Calculated properties

We ran PBEsol on BaSn3O6 [R3m] and found that its formation energy per atom is -1.49 eV/atom.
When Ti2S3O [Amm2] (+1.6% uniaxial strain along [010], other dimensions held) is calculated with LDA, the N(EF) is 0.074 states/eV per atom and the uniaxial stress (tension positive) is 3.955 GPa.
When BaCaVO4 [I4mm] is calculated with PBEsol, the density of states N(E) averaged over approximately EF ± 0.2 eV is 0.364 states/eV per atom, the spin polarization near the Fermi level is 83.80 % and the maximum local spin moment is 0.743 Bohr magnetons.
We ran PBEsol on Hf3W5N8 [Pmm2] (on the lattice of Hf3Nb5N8) and found that its computed Eg is 0.00 eV.
When SnWO5 [Pm] (+0.75% biaxial strain in the (010) plane) is calculated with r2SCAN (remark: doubtful), the hole effective mass mh* harmonically averaged over directions is 2.053 mₑ.
We ran PBE on K6S2HCl [C2] (remark: doubtful) and found that its hole effective mass mh* harmonically averaged over directions is 6.057 mₑ.
We ran LDA on TiZr2O6 [Immm] and found that its computed minimum vertical band gap is 1.698 eV.
We ran PBE on Co2Pt3PdNi2 [Pmm2] and found that its average volume per atom is 13.4 Å³/atom.
When Ca2SbF [R-3m] is calculated with PBE, the computed minimum vertical band gap is 0.919 eV.
We ran PBE on AlBNAs [P3m1] (at 5 GPa) and found that its lattice parameter along the a axis is 3.236 Å, its lattice parameter c is 5.400 Å, its mass per unit volume is 4.297 g/cc, its mean nearest-neighbour distance is 1.789 Å and its average of the 3 shortest interatomic distances from the As site is 2.049 Å.
When ordered Sr0.5Ca0.5O [R-3m] (-2.4% uniaxial strain along [0001]) is calculated with LDA, the average volume per atom is 14.5 Å³/atom.
We ran PET-MAD-S 1.6 (machine-learned potential) on Y3Sc4N7 [R-3m] (R-3m order with 43% unlike pairs) and found that its frequency of the lowest Γ-point optical mode (negative values denote imaginary frequencies) is 81.58 cm⁻¹.
We ran HSE06@PBE on Cd4SSe2Te [Pm] (-1% biaxial strain in the (001) plane) and found that its computed Eg is 0.99 eV.
When orthorhombic LaInO3 [Pnma] is calculated with PBE, the lattice parameter along the a axis is 6.011 Å, the cell length b is 8.346 Å, the lattice parameter c is 5.770 Å, the mass per unit volume is 6.924 g/cc and the mean nearest-neighbour distance is 2.232 Å. When it is measured, a = 5.94, b = 8.216, c = 5.723 Å (295 K, diffraction, on the paper's own axes).
When CaTi2O5 [Cmcm] is calculated with HSE06, the computed Eg is 4.63 eV.
When TiW2 [I4/mmm] is calculated with EAM (force field), the GH is 113.6 GPa, the Hill-averaged Young's modulus is 290.9 GPa, the C11 is 361.6 GPa, the C12 is 159.7 GPa, the C13 is 161.9 GPa and the C33 is 304.7 GPa.